Hf$_5$Ru$_3$ (P4/mmm, no. 123) by MACE-MPA-0 (machine-learned potential) (remark: without LO-TO splitting) => top optical phonon 195 cm-1
Ca$_4$Cu$_3$AuGa$_2$ (Cm, no. 8), under biaxial strain of +2% in the (001) plane, other dimensions fixed by r2SCAN (remark: without LO-TO splitting) => top optical phonon 199 cm-1
SnTe (R$\bar{3}$m, no. 166) by r²SCAN+rVV10 (remark: without LO-TO splitting) => top optical phonon 170 cm-1
HfSeH$_2$ (R3m, no. 160) by vdW-DF3-opt1 (remark: without LO-TO splitting) => top optical phonon 1414 cm-1
ordered MgGe$_2$S$_{1.5}$Se$_{1.5}$ (Cm, no. 8) by MACE-MPA-0 (machine-learned potential) (remark: without LO-TO splitting) => top optical phonon 280 cm-1
InAl$_2$As$_3$ (Imm2, no. 44), pressure: 1 GPa by PBEsol (remark: without LO-TO splitting) => top optical phonon 358 cm-1
CsTl2I3 (P-3m1), on the lattice of CsK2I3 by HSE06 (remark: without LO-TO splitting) => top optical phonon 77 cm-1
ordered Cd$_{0.25}$Zn$_{0.75}$Se$_{0.75}$Te$_{0.25}$ (Pmm2, no. 25), uniaxially strained by +2.4% along [010] by r2SCAN (remark: without LO-TO splitting) => top optical phonon 216 cm-1
YCuOSe (P4/nmm), at 2.5 GPa by PBEsol (remark: without LO-TO splitting) => top optical phonon 536 cm-1
CuGa$_3$P$_2$Te$_2$ (P$\bar{4}$m2, no. 115) by r2SCAN (remark: without LO-TO splitting) => top optical phonon 348 cm-1
Mo2CrS2Se4 (P3m1), -2% biaxial strain in the (0001) plane by r²SCAN+rVV10 (remark: not the ground state; doubtful; without LO-TO splitting) => top optical phonon 489 cm-1
ordered W$_{0.75}$Mo$_{0.25}$Ta$_2$ (Immm, no. 71) by EAM (force field) (remark: without LO-TO splitting) => top optical phonon 208 cm-1
BaSrF2 (R-3m), +3% biaxial strain in the (0001) plane by PBEsol (remark: without LO-TO splitting) => top optical phonon 282 cm-1
GeSiCSn (R3m, no. 160) by HSE06 (remark: without LO-TO splitting) => top optical phonon 736 cm-1
B$_2$Al$_2$P$_3$Sb (R3m, no. 160) by HSE06 (remark: without LO-TO splitting) => top optical phonon 784 cm-1
Mo$_3$S$_3$Se$_2$Te (Cm, no. 8) by MACE-MPA-0+D3(BJ) (machine-learned potential) (remark: without LO-TO splitting) => top optical phonon 419 cm-1
ordered Hf$_{1.5}$Ti$_{0.5}$CN (Pmm2, no. 25) by MACE-MPA-0 (machine-learned potential) (remark: without LO-TO splitting) => top optical phonon 616 cm-1
γ-Ge3N4 (Fd-3m), at 10 GPa by r2SCAN (remark: without LO-TO splitting) => top optical phonon 904 cm-1; vs experimental value: Ge3N4 (Fd-3m) at ambient pressure: highest zone-centre phonon = 856 cm⁻¹ (powder, Raman spectroscopy)
CdSe (R3m) by HSE06 (remark: without LO-TO splitting) => top optical phonon 198 cm-1
MgCdPd3Si (R3m) by HSE06 (remark: without LO-TO splitting) => top optical phonon 340 cm-1
CaCd$_2$ZnSe$_4$ (R3m, no. 160) by PBEsol (remark: without LO-TO splitting) => top optical phonon 253 cm-1
Na$_2$CdBr$_4$ (Cmmm, no. 65) by MACE-MPA-0 (machine-learned potential) (remark: without LO-TO splitting) => top optical phonon 184 cm-1
FePt$_2$Ni (P4/mmm, no. 123), ε$_{biax}$ = -0.5% in the (001) plane by HSE03 (remark: without LO-TO splitting) => top optical phonon 234 cm-1
CrSi (P213) by PET-OMAD-S (machine-learned potential) (remark: without LO-TO splitting) => top optical phonon 478 cm-1
K$_2$Li$_2$ThO$_4$ (C2/m, no. 12) by MACE-MPA-0 (machine-learned potential) (remark: without LO-TO splitting) => top optical phonon 534 cm-1
Ni$_7$Cu (Fm$\bar{3}$m, no. 225), same cell size and shape as Ni$_7$Ag by PBEsol (remark: without LO-TO splitting) => top optical phonon 270 cm-1
GaB$_2$N$_2$P (I$\bar{4}$m2, no. 119), pressure: 6 GPa by r2SCAN (remark: without LO-TO splitting) => top optical phonon 965 cm-1
KSbO$_2$ (C2/c, no. 15) by r2SCAN (remark: without LO-TO splitting) => top optical phonon 613 cm-1
YIrAl (P$\bar{6}$2m, no. 189) by PET-OMAD-S (machine-learned potential) (remark: without LO-TO splitting) => top optical phonon 320 cm-1
ZrMoS$_4$ (Cm, no. 8) by HSE06+D3(BJ) (remark: without LO-TO splitting) => top optical phonon 418 cm-1
ordered W$_{0.5}$Mo$_{0.5}$Co (Cmmm, no. 65) by PBEsol (remark: without LO-TO splitting) => top optical phonon 262 cm-1
Ta$_2$Li (P2$_1$/m, no. 11), same cell size and shape as Ta$_2$Cu by r2SCAN (remark: without LO-TO splitting) => top optical phonon 501 cm-1